Nb₂Sr₂O₇ (space group #36) / HSE / computed least direct gap 4.41 eV [measured: band gap 3.9 eV (layered perovskite)]
Ag2HgGeSe2S2 (space group Pmn21) / HSE / computed least direct gap 0.83 eV / density 5.91 g/cm³ / energy above competing phases 13 meV/atom
Zn₂MgS₃ (space group #9) / HSE / computed least direct gap 3.73 eV
Cd2SnSiP4 (space group I-4) / HSE / computed least direct gap 1.98 eV / computed band gap with spin-orbit coupling 1.97 eV / density 4.41 g/cm³ / energy above competing phases 4 meV/atom
SnBi₂Te₄ (space group #166) / HSE / computed least direct gap 0.65 eV
Ga₂MgTe₄ (space group #82) / HSE / computed least direct gap 2.37 eV / computed band gap with spin-orbit coupling 1.97 eV / density 4.89 g/cm³ / energy above competing phases -10 meV/atom
AlGd₃S₆ (space group #36) / HSE / computed least direct gap 3.13 eV / computed band gap with spin-orbit coupling 3.10 eV
CrLiCsO₄ (space group #216) / HSE / computed least direct gap 4.45 eV
LiSbF6 (space group R-3) / HSE / computed least direct gap 7.36 eV / computed band gap with spin-orbit coupling 7.34 eV
orthorhombic Ca₂Si / HSE / computed least direct gap 0.68 eV [measured: band gap 0.9 eV (298 K, from conductivity slope or optical absorption edge, not stated which)]
KSeO₂F (space group #11) / HSE / computed least direct gap 4.80 eV
Mg2ZnTe3 (space group Cmc21) / HSE / computed least direct gap 2.96 eV / computed band gap with spin-orbit coupling 2.67 eV
GaInAg₂Te₄ (space group #82) / HSE06+D3 / computed least direct gap 1.27 eV / computed band gap with spin-orbit coupling 1.03 eV / density 6.15 g/cm³ / energy above competing phases 2 meV/atom [measured: AgGa0.5In0.5Te2 (alloy, I-42d): band gap 1.16 eV (film, 295 K, optical absorption edge), band gap 1.14 eV (film, optical absorption)]
PbTeO₃ (space group #76) / HSE / computed least direct gap 4.04 eV
TaGaSr₂O₆ (space group #87) / r²SCANh / computed least direct gap 5.50 eV / computed band gap with spin-orbit coupling 5.39 eV / density 7.12 g/cm³ / energy above competing phases -37 meV/atom
Al₂GaN₃ (space group #8) / r²SCAN / computed least direct gap 3.88 eV [measured: Al2GaN3 (alloy, P63mc): band gap 4.87 eV (film, optical transmittance and reflectance)]
spinel Fe₂ZnO₄ (space group #227) / HSEsol / computed least direct gap 2.85 eV / density 5.46 g/cm³ / energy above competing phases 4 meV/atom [measured: smallest direct gap 2.3 eV (spinel, optical), density 5.21 g/cm³ (franklinite)]
Ag2HgSiSeS3 (space group Cm) / HSE / computed least direct gap 1.54 eV / computed band gap with spin-orbit coupling 1.34 eV / density 5.50 g/cm³ / energy above competing phases 26 meV/atom
ScCuS₂ (space group #156) / r²SCANh / computed least direct gap 2.47 eV / density 3.94 g/cm³ / energy above competing phases -28 meV/atom [measured: smallest direct gap 2.3 eV (optical absorption)]
Nb₂SrO₄ (space group #57) / HSE / computed least direct gap 2.26 eV
CdMgTe₂ (space group #122) / HSE / computed least direct gap 2.38 eV
TiO2(B) (space group C2/m) / HSE / computed least direct gap 4.58 eV [measured: TiO2 (anatase, I41/amd): smallest direct gap 3.98 eV (experiment quoted from earlier work)]
AlDyCO (space group #166) / HSE (remark: 4f levels left out) / computed least direct gap 3.56 eV / computed band gap with spin-orbit coupling 2.60 eV
Ta₂Mg₂O₇ (space group #12) / HSE / computed least direct gap 5.72 eV
MoIn₂O₆ (space group #150) / r²SCANh / computed least direct gap 3.24 eV / computed band gap with spin-orbit coupling 3.23 eV / density 6.43 g/cm³
2H-CdI₂ / HSE / computed least direct gap 3.65 eV [measured: CdI2 (P63mc): smallest direct gap 3.8 eV (at an unstated temperature, by optical reflectivity, on a single crystal)]
zinc-blende ZnS / HSE / computed least direct gap 3.43 eV [measured: band gap 3.68 eV (zincblende, 300 K)]
ilmenite-type SnMgO₃ (space group #148) / HSE / computed least direct gap 4.73 eV
La6WO12 (space group R-3) / HSE / computed least direct gap 4.63 eV / computed band gap with spin-orbit coupling 4.49 eV
ZnSrO₂ (space group #62) / HSE / computed least direct gap 3.89 eV / computed band gap with spin-orbit coupling 3.89 eV [measured: ZnSrO2 (Pnma): band gap 3.95 eV (nanostructure, optical absorption edge)]
Lu₂C₃N₆ (space group #155) / r²SCAN+rVV10 / computed least direct gap 4.06 eV
IrCa₂O₅ (space group #62) / HSE / computed least direct gap 1.92 eV